Calculated properties

| Formula | Space group | System | Functional | Remark | Result | measured |
|---|---|---|---|---|---|---|
| rosiaite-type calcium metaantimonate | - | - | DFT-HSE06 | - | calculated lowest direct bandgap 5.24 eV; calculated band-gap energy (incl. SOC) 4.89 eV; theoretical density 5.23 g/cc; energy relative to the most stable decomposition products -98 meV atom⁻¹ | band gap = 3.6 eV (layered structure) |
| Ag₂SnSe₂S | Cmc2₁, orthorhombic | - | r²SCAN+rVV10 | - | atomic volume 26.0 Å³/atom | - |
| Mn₃Ga₂O₈ | C2/m, monoclinic | - | DFT-r2SCAN | - | theoretical density 4.88 g/cc; energy relative to the most stable decomposition products 19 meV atom⁻¹; E_coh 4.98 eV per atom | - |
| Bi₈CuAl₇(BO₃)₁₆ | P1, triclinic | - | DFT-r2SCAN | the magnetic order is undecided | maximum on-site magnetic moment 0.95 μ_B; magnetization 0.02 T; min(E_non-FM) − E_FM 0.0 meV per magnetic atom | - |
| Cd₃₁CrO₁₆Te₁₆ | C2, monoclinic | - | DFT-r2SCAN | - | bulk modulus B_0 66 GPa | - |
| HeSr3Al2O6 | I4/mmm | - | an estimate of Ce³⁺'s light (r²SCAN+U ΔSCF and a learned potential's force constants) | - | estimated Ce³⁺ Stokes shift 0.35 eV; predicted full width at half maximum of each of the two Ce³⁺ emission sub-bands at 300 K 245 meV | - |
| ErFe6Al6 | Immm | (010) surface | DFT-r2SCAN | - | r²SCAN adsorption energy of F -1.933 eV | - |
| Sr₄Mg₃Ga₅ | P6₃/mmc, hexagonal | - | r²SCAN+rVV10 | - | atomic volume 25.1 Å³/atom | - |
| Ti₂PbC | P6₃/mmc, hexagonal | - | r²SCAN+rVV10 | - | atomic volume 15.4 Å³/atom | - |
| Gd₂Cu₂Tl | Cmmm, orthorhombic | - | DFT-r2SCAN | - | net spin moment 3.03 Bohr magnetons per atom | - |
| In₇AlP₈ | F4̄3m, cubic | - | r²SCAN+rVV10 | - | theoretical density 4.52 g/cc; energy relative to the most stable decomposition products 9 meV atom⁻¹; E_coh 3.56 eV per atom | - |
| perovskite Ti₃AlN(100) surface | - | - | PET-MAD, on structures that it relaxed and DFT didn't | on the TiAl side of (100), next to Ti | H₂O dissociation barrier from the adsorbed state, with energies and relaxed structures from a machine-learned interatomic potential 0.64 eV; MLIP transition-state energy for H₂O dissociation on MLIP-relaxed structures -0.285 eV | - |